1. Al3CoW2 [#166], +3% (0001) biaxial strain, out-of-plane dimension fixed: LAK DOS within ~0.2 eV of E_F 0.291 states/eV per atom
2. Zr2CoNiSi2 [C2/m]: PET-OMat-S (machine-learned potential) mean atomic volume 15 Å³/atom
3. C4H12F4O2Se2Sn2 [#2], uniaxial strain ∥ [100]: +2.4%, transverse dimensions constant: r²SCAN+D3(BJ) calculated direct gap E_g,dir 4.273 eV
4. GeIn2O5Sn [#156]: r²SCAN+rVV10 median optical transition energy 3.531 eV
5. GeSeTe [#1]: B1WC calculated bandgap 0.8 eV
6. body-centered cubic potassium: r²SCAN bulk modulus K 3 GPa; vs experiment: bulk modulus = 3.2 GPa (experimental value quoted from Kittel's table)
7. PdSnF6 [R-3m]: vdW-DF-C09 electron effective mass 0.50 m_0
8. Nb3Ni2 [#194], shear strain of +3.38% between the [11-20] and [0001] directions: r²SCAN avg. NN distance r_NN 2.472 angstrom, distance from nickel to the closest atom in its first coordination shell 2.459 angstrom, maximum distance from Ni to its first-shell neighbors 2.554 angstrom
9. Ag2AuNi [#123], at a pressure of 4.5 GPa: r²SCAN (V − V_0)/V_0 -2.996 %
10. BPt4U [#191], (11-20) biaxial strain, ε = +1%: HSE06 calculated bandgap 0.0 eV
11. C14H24Ge2 [C2/m]: mTASK calculated bandgap 6.0 eV
12. scheelite-type BaMoO4 [I41/a], +3% uniaxial strain along [100]: r²SCAN mean atomic volume 17 Å³/atom; vs experiment: unstrained BaMoO4 (I41/a): volume = 16.67 Å³/atom (298 K, diffraction)
13. EuOBr (europium oxybromide) [#129]: rev-vdW-DF2 DOS within ~0.2 eV of E_F 1.822 states/eV per atom, near-E_F spin polarization 100 %, largest local magnetic moment (spin contribution) 6.089 Bohr magnetons
14. CCa2O4 [#62], lattice parameters set to Ca2SiO4 values: mBEEF calculated bandgap 3.9 eV
15. Fe2O6Sr [#193]: N12 (remark: not the ground state) bulk modulus K 111 GPa
16. C13H12N2O2 [#2], at a pressure of 1 GPa: DSH calculated bandgap 5.1 eV
17. C2Cr3N2Ti5 [#5]: r²SCAN (remark: doubtful) DOS within ~0.4 eV of E_F 0.519 states/eV per atom, near-E_F spin polarization 9.89 %, largest local magnetic moment (spin contribution) 2.432 Bohr magnetons
18. Au2Ca5 [#15], under uniaxial strain of -1.2% in the [010] direction: PBEsol mean atomic volume 31 Å³/atom; vs experiment: unstrained Au2Ca5 (C2/c): volume = 31.50 Å³/atom (diffraction)
19. PuNTe [P4/nmm], +3% biaxial strain in the (001) plane, other dimensions held: HSE12 largest local magnetic moment (spin contribution) 3.735 Bohr magnetons
20. BiCaNPb2 [#123]: BEEF-vdW ΔE_f -0.1 eV per atom
21. Al3As8Ga3In2 [#156], (10-10) biaxial strain, ε = -0.8%: HSE06 calculated direct gap E_g,dir 1.179 eV
22. Al3Co4Nb [#139], (001) biaxial strain, ε = -2%: MACE-MPA-0 (machine-learned potential) strain energy E_s 4.389 meV/atom, average in-plane normal stress (+ tensile, − compressive) -2.786 GPa
23. Ca2SnO4 (calcium orthostannate) [#55]: PBEsol+D3(BJ) calculated bandgap 2.7 eV; vs experiment: band gap = 5.05 eV
24. B2Fe5Si [#140]: r²SCAN DOS within ~0.4 eV of E_F 0.541 states/eV per atom, near-E_F spin polarization -40.92 %, largest local magnetic moment (spin contribution) 2.589 Bohr magnetons